DFT results

- α-Hg [R-3m], no spin: r²SCAN+D4 formation energy 0.00 eV per atom
- scheelite-type LiBiF<sub>4</sub>: DD-r²SCANH with spin-orbit coupling calculated band gap 7.37 eV
- SrSn2F6 [Cmcm]: r²SCAN+rVV10 volume 17.5 Å³ per atom
- LuMg2TaO6 [R3]: a calculation of effective masses (r²SCAN on HSE06's structure, without spin-orbit coupling) mean hole mass 3.16 mₑ, density-of-states mass of the electrons 12.65 mₑ, electron mass in the lightest direction 3.19 mₑ, electron mass in the heaviest direction 5.48 mₑ, electrons' distance to the next band at their edge 0.20 eV, density-of-states mass of the holes 7.75 mₑ
- Li<sub>2</sub>CuAl [#194]: r²SCAN+rVV10 magnetic moment 0.00 μB per atom
- Ag<sub>2</sub>BaSiSe<sub>4</sub> [#23]: r2SCAN electron effective mass 0.24 electron masses
- BiAuO<sub>2</sub> [#63]: r2SCAN volume 17.7 Å³ per atom
- Li<sub>2</sub>Ba<sub>3</sub>CuAs<sub>3</sub> [#187], gap: HSE06, wavelength: 589, thickness: 500: PBE with independent particles and HSE06's gap, where absorption reaches 1 per μm (remark: by direct transitions alone, 0.09 eV above the indirect gap) photon energy at which absorption reaches 1 per μm 1.19 eV
- CsBaAuHg3 [P3m1]: PBEsol volume 33.2 Å³ per atom
- SrMgBi<sub>2</sub> [#139]: r²SCAN+rVV10 magnetic moment 0.00 μB per atom
- AuCN [#183]: rev-vdW-DF2 volume 17.0 Å³ per atom
- CsTi<sub>2</sub>(PO<sub>3</sub>F)<sub>2</sub>(PO<sub>4</sub>)F<sub>2</sub> [#13]: HSE06 calculated least direct gap 4.66 eV
- YBeB [#194]: r2SCAN largest atomic moment 0.09 μB, magnetisation 0.07 T, size of the spin polarisation at Fermi level 34 %, lead of parallel spins over the best other order 21 meV per magnetic atom
- PtTe [#166]: r2SCAN volume 23.6 Å³ per atom; vs experiment: volume 22.65 Å³/atom (diffraction)
- Cs<sub>2</sub>MnCl<sub>6</sub> [#225]: r²SCAN+rVV10 volume 28.5 Å³ per atom
- W<sub>3</sub>IrPt<sub>2</sub> [#187]: r2SCAN formation energy -0.11 eV per atom
- rhombohedral Bi<sub>2</sub>Se<sub>3</sub>: r²SCAN+D4 calculated band gap 0.70 eV; vs experiment: band gap 0.3 eV (quintuple-layer structure, ARPES)
- Ca<sub>3</sub>GeSe<sub>4</sub> [#160]: HSE06 calculated band gap 1.38 eV
- BaGa3Al2 [I4/mmm]: r2SCAN volume 22.8 Å³ per atom
- CsCuTeO<sub>3</sub> [#11]: HSE06 calculated least direct gap 3.67 eV
- CuNa5OTe2 [P4mm]: r2SCAN density 2.96 g/cm³, energy above competing phases 161 meV/atom, cohesive energy 2.81 eV/atom
- BaScO<sub>2</sub>(OH) [#26]: r2SCAN formation energy -2.85 eV per atom
- SrCu2O4 [Ibam]: PBEsol volume 13.7 Å³ per atom
- RbAlSiO4 [Pna21]: r2SCAN volume 15.3 Å³ per atom
- ZrBe2 [P6/mmm]: r²SCAN+rVV10 share of sunlight that a flat surface absorbs 42 %, plasmonic quality −ε1/ε2 at 633 nm 0.56, reflectance at 633 nm 59 %
- TiBaN2 [P4/nmm]: r²SCAN+rVV10 formation energy -1.60 eV per atom
- KAuTe [Pmma]: r²SCAN+rVV10 density 6.13 g/cm³, cohesive energy 3.13 eV/atom
- ZnNi(CN)<sub>4</sub> [#131]: r2SCAN magnetic moment 0.00 μB per atom
- GaSbO3 [R3m]: r²SCAN+rVV10 lowest optical vibration at Γ 190 cm⁻¹, highest vibration at Γ, with the longitudinal shift 692 cm⁻¹
- Na2MgSiS4 [I-42m]: r2SCAN density 2.33 g/cm³, energy above competing phases 41 meV/atom, cohesive energy 3.82 eV/atom
- ScZrP [#62]: r2SCAN magnetic moment 0.00 μB per atom
- AsP [#36]: rev-vdW-DF2 formation energy 0.06 eV per atom